Compound, Space group, System, Functional, Remark, Result, lab value
CdBaS2, No. 166, -, r²SCAN, -, average volume per atom 38.8 Å3/atom, CdBaS2 (Pnma): volume 26.38 Å³/atom (diffraction)
γ-Ge3N4, No. 227, -, LDA, -, computed VBM–CBM gap 2.10 eV, -
AlAuScLi, No. 216, -, HSE, -, computed VBM–CBM gap 0.64 eV, -
Zn3Ga3Si2TaO14, No. 150, -, HSE, -, computed VBM–CBM gap 4.52 eV, -
IrDySi3, No. 107, "+2% uniaxial deformation along [100], cell otherwise fixed", MVS, "doubtful: the cells may be in different spin or electronic states, so their differences needn't come from the stated change", electronic density of states near the Fermi level (within about 0.2 eV) 0.726 states/eV per atom; spin polarization near the Fermi level -69.05 %; largest single-site spin moment (m_max) 4.836 μB, "unstrained IrDySi3 (I4mm): ordered moment 8.7 μB (for Dy, average moment, incommensurate modulated structure, 161Dy Mossbauer)"
RuIrGe, No. 189, -, PBEsol+SOC, -, electronic density of states near the Fermi level (within about 0.2 eV) 1.138 states/eV per atom, -
Ga4NP2Sb, No. 25, -, rev-vdW-DF2, -, average volume per atom 19.9 Å3/atom, -
InNb5, No. 189, in the Zr5In lattice, r²SCAN, -, computed VBM–CBM gap 0.00 eV, -
BiPbO2F, No. 11, uniaxial [001] strain of -1.5%, GGA-PBEsol, -, static dielectric constant κ 24.6, -
Al2SSe2, No. 109, -, r2SCAN+D4, doubtful: it includes the strain energy of another functional's geometry, ΔHf -1.05 eV/atom, -
Hf4Nb4NiPd3, I4mm, -, GGA-PBEsol, -, bulk modulus B 160 GPa, -
HfRu2Cd, P4/mmm, -, PET-OMat-S (machine-learned potential), -, Hill-averaged shear modulus GH 77.53 GPa; polycrystalline Young's modulus (Hill) 202.6 GPa; elastic tensor component C11 289.8 GPa; elastic tensor component C12 86.22 GPa; elastic tensor component C13 142.0 GPa; elastic tensor component C33 254.0 GPa, -
RuScCa2O6, No. 225, -, rMS-RPBEl, not the ground state, average volume per atom 12.7 Å3/atom, -
Bi2BaTe4, No. 166, -, r2SCAN+rVV10, -, lattice parameter a 4.538 angstrom; unit cell dimension c 43.73 angstrom; density 6.807 g/cc; mean NN distance 3.195 angstrom, -
BiSb3O8, No. 5, -, r2SCAN+D3(BJ)-ATM, -, ε∞ (isotropic average) 4.889; orientationally averaged refractive index in the long-wavelength limit 2.211, -
SnInAg2Ba, No. 119, -, SCAN+rVV10, -, electronic density of states near the Fermi level (within about 0.2 eV) 0.477 states/eV per atom, -